First-principles data

According to PBEsol, the neutral Se vacancy (site 6 of 6) in monoclinic Cd$_{2}$MgSe$_{3}$ in #8 (24-atom host supercell) (remark: doubtful: it relaxed to a cell whose proportions differ from the given one's by over 8%) has a theoretical largest energy gap near the Fermi level of 1.228 eV and a theoretical E$_{LUMO}$ − E$_{HOMO}$ of 1.228 eV.

At the r²SCAN+rVV10 level, Hg on the Cu site in monoclinic AlCdCuTe$_{3}$ in #8 (1/6 substitution) shows a theoretical largest energy gap near the Fermi level of 0.831 eV and a theoretical E$_{LUMO}$ − E$_{HOMO}$ of 0.000 eV.

According to HSE06, monoclinic Ti$_{3}$Tl$_{3}$Cs$_{6}$Br$_{16}$Cl$_{2}$ in #8 (close dopant pair) (remark: doubtful) has a theoretical largest energy gap near the Fermi level of 2.626 eV.

At the HISS level, monoclinic AlGa$_{6}$P$_{3}$As$_{4}$ in #8 shows a theoretical largest energy gap near the Fermi level of 2.141 eV and a theoretical E$_{LUMO}$ − E$_{HOMO}$ of 2.141 eV.

According to PBEsol, the neutral Br vacancy in rhombohedral SrKBr$_{3}$ in #148 (30-atom host supercell) has a theoretical largest energy gap near the Fermi level of 3.519 eV and a theoretical E$_{LUMO}$ − E$_{HOMO}$ of 0.185 eV.

At the r²SCAN+rVV10 level, Mn on the Ir site in cubic IrPbNaH$_{6}$ in #216 (1/4 substitution) shows a theoretical largest energy gap near the Fermi level of 1.481 eV and a theoretical E$_{LUMO}$ − E$_{HOMO}$ of 0.000 eV.

At the HSE06 level, Al on the O site in CaC2-type barium peroxide (1/32 substitution) shows a theoretical largest energy gap near the Fermi level of 2.349 eV, a theoretical E$_{LUMO}$ − E$_{HOMO}$ of 0.455 eV, a total magnetization of the cell of 1 Bohr magnetons and a largest local magnetic moment (spin contribution) of 0.109 Bohr magnetons.

At the HSEsol level, Pb on the Y site (site 1 of 2) in C-type yttria (1/16 substitution) shows a theoretical largest energy gap near the Fermi level of 2.773 eV, a theoretical E$_{LUMO}$ − E$_{HOMO}$ of 0.942 eV, a total magnetization of the cell of 1 Bohr magnetons and a largest local magnetic moment (spin contribution) of 0.223 Bohr magnetons. Experiment gives undoped Y2O3 (Ia-3) a band gap of 5.6 eV (approximate).

At the HSE06 level, neutral H in an interstitial position in monoclinic ordered Cd$_{0.6}$Zn$_{0.4}$S$_{0.4}$Te$_{0.6}$ in #8 (30-atom host supercell) (remark: doubtful: the run may have ended in a false, metastable or unconverged electronic or spin state) shows a theoretical largest energy gap near the Fermi level of 0.201 eV, a theoretical E$_{LUMO}$ − E$_{HOMO}$ of 0.000 eV, a total magnetization of the cell of 0.500 Bohr magnetons and a largest local magnetic moment (spin contribution) of 0.072 Bohr magnetons.

According to r2SCAN, a neutral native Ag interstitial in rhombohedral TaAg$_{3}$SSe$_{3}$ in #160 (32-atom host supercell) has a theoretical largest energy gap near the Fermi level of 1.480 eV and a theoretical E$_{LUMO}$ − E$_{HOMO}$ of 0.000 eV.

At the r2SCAN level, a neutral As antisite on the P site (site 1 of 2) in monoclinic ordered InP$_{0.5}$As$_{0.5}$ in #8 (32-atom host supercell) shows a theoretical largest energy gap near the Fermi level of 0.503 eV and a theoretical E$_{LUMO}$ − E$_{HOMO}$ of 0.503 eV.

At the v2-sregTM level, rhombohedral ordered W$_{0.5}$Mo$_{0.5}$S$_{0.5}$Se$_{1.5}$ in #160 shows a theoretical largest energy gap near the Fermi level of 0.663 eV and a theoretical E$_{LUMO}$ − E$_{HOMO}$ of 0.663 eV.

At the HISS level, Ni on the In site (site 1 of 3) in rhombohedral In$_{7}$Te$_{10}$ in #155 (1/14 substitution) (remark: doubtful: the run may have ended in a false, metastable or unconverged electronic or spin state) shows a theoretical largest energy gap near the Fermi level of 0.565 eV, a total magnetization of the cell of 3 Bohr magnetons and a largest local magnetic moment (spin contribution) of 1.486 Bohr magnetons.

According to r²SCANh, Fe on the Zn site in tetragonal ordered Hg$_{0.5}$Zn$_{0.5}$Se$_{0.75}$Te$_{0.25}$ in #115 (1/8 substitution) has a theoretical largest energy gap near the Fermi level of 0.653 eV, a theoretical E$_{LUMO}$ − E$_{HOMO}$ of 0.653 eV, a total magnetization of the cell of 4 Bohr magnetons and a largest local magnetic moment (spin contribution) of 3.557 Bohr magnetons.

According to HSE06, Sc3Ga3Al2N8 in P-4 has a theoretical largest energy gap near the Fermi level of 4.091 eV and a theoretical E$_{LUMO}$ − E$_{HOMO}$ of 4.091 eV.

At the TM level, Ta on the Nb site in monoclinic NbAlSrO$_{5}$ in #15 (1/4 substitution) shows a theoretical largest energy gap near the Fermi level of 3.438 eV and a theoretical E$_{LUMO}$ − E$_{HOMO}$ of 3.438 eV.

According to HSE06, monoclinic ordered Sn$_{0.75}$Ge$_{0.25}$Se in #6 has a theoretical largest energy gap near the Fermi level of 0.963 eV and a theoretical E$_{LUMO}$ − E$_{HOMO}$ of 0.963 eV.

At the B1WC level, B2 Cu1 O6 Sn1 in P-1 (remark: doubtful) shows a theoretical largest energy gap near the Fermi level of 3.003 eV.

According to HSE12, Se on the O site in cubic antiperovskite SnCa$_{3}$O (1/7 substitution) has a theoretical largest energy gap near the Fermi level of 0.521 eV and a theoretical E$_{LUMO}$ − E$_{HOMO}$ of 0.521 eV.

According to LDA, Ge substituting for O in AgNCO in P21/m (1 in 8) (remark: doubtful) has a theoretical largest energy gap near the Fermi level of 1.080 eV.

At the r2SCAN level, Sb on the As site in WZ aluminum arsenide (1/24 substitution) shows a theoretical largest energy gap near the Fermi level of 2.023 eV and a theoretical E$_{LUMO}$ − E$_{HOMO}$ of 2.023 eV. In the lab, undoped AlAs (F-43m) shows a band gap of 2.17 eV (298 K).

At the PBEsol level, Zr on the In site in thortveitite-type indium disilicate (1/8 substitution) shows a theoretical largest energy gap near the Fermi level of 2.861 eV and a theoretical E$_{LUMO}$ − E$_{HOMO}$ of 0.000 eV.

According to DD-RSH-CAM, Au on the Mn site in monoclinic Cs$_{2}$MnCl$_{4}$ (cesium tetrachloromanganate(II)) in #12 (1/4 substitution) has a theoretical largest energy gap near the Fermi level of 3.254 eV, a total magnetization of the cell of 4 Bohr magnetons and a largest local magnetic moment (spin contribution) of 4.668 Bohr magnetons.

At the HSE06+D3(BJ) level, the neutral Se vacancy (site 3 of 3) in trigonal Ga$_{2}$In$_{4}$Te$_{3}$Se$_{3}$ in #156 (36-atom host supercell) shows a theoretical largest energy gap near the Fermi level of 0.688 eV and a theoretical E$_{LUMO}$ − E$_{HOMO}$ of 0.688 eV.

At the HSE06 level, the neutral Mg vacancy in tetragonal BiMgRb in #129 (24-atom host supercell) (remark: doubtful: the moment doesn't fit the electron count, so bands are partly filled on this k-mesh) shows a theoretical largest energy gap near the Fermi level of 0.268 eV, a theoretical E$_{LUMO}$ − E$_{HOMO}$ of 0.000 eV, a total magnetization of the cell of 1.5 Bohr magnetons and a largest local magnetic moment (spin contribution) of 0.206 Bohr magnetons.

At the HSE06+D3 level, rhombohedral Be$_{2}$H$_{4}$BNO$_{3}$F$_{2}$ in #146 shows a theoretical largest energy gap near the Fermi level of 8.004 eV and a theoretical E$_{LUMO}$ − E$_{HOMO}$ of 8.004 eV. As measured, Be2H4BNO3F2 (R32) has an optical gap of 8.12 eV (UV absorption edge).

According to DD-r²SCANH, orthorhombic Al$_{6}$GaP$_{3}$As$_{4}$ in #44 has a theoretical largest energy gap near the Fermi level of 2.339 eV and a theoretical E$_{LUMO}$ − E$_{HOMO}$ of 2.339 eV.

At the evGW0@PBEsol level, S on the O site (site 1 of 3) in monoclinic ScLaGeO$_{5}$ in #15 (10% S-doped) shows a theoretical largest energy gap near the Fermi level of 4.431 eV and a theoretical E$_{LUMO}$ − E$_{HOMO}$ of 4.431 eV.

According to r2SCAN, P on the Se site (next to 1 Ga and 3 Zn) in monoclinic GaZn$_{2}$AgSe$_{4}$ in #6 (1/16 substitution) has a theoretical largest energy gap near the Fermi level of 0.372 eV and a theoretical E$_{LUMO}$ − E$_{HOMO}$ of 0.000 eV.

At the mTASK level, BeZn3Te4 in P3m1 shows a theoretical largest energy gap near the Fermi level of 2.899 eV and a theoretical E$_{LUMO}$ − E$_{HOMO}$ of 2.899 eV.

According to GAM, monoclinic Bi$_{2}$CuKS$_{4}$ in #4 has a theoretical largest energy gap near the Fermi level of 0.922 eV and a theoretical E$_{LUMO}$ − E$_{HOMO}$ of 0.922 eV.

According to HSE06, tetragonal ordered Ag$_{3}$Ta$_{0.5}$Nb$_{0.5}$S$_{4}$ in #115 has a theoretical largest energy gap near the Fermi level of 2.620 eV and a theoretical E$_{LUMO}$ − E$_{HOMO}$ of 2.620 eV.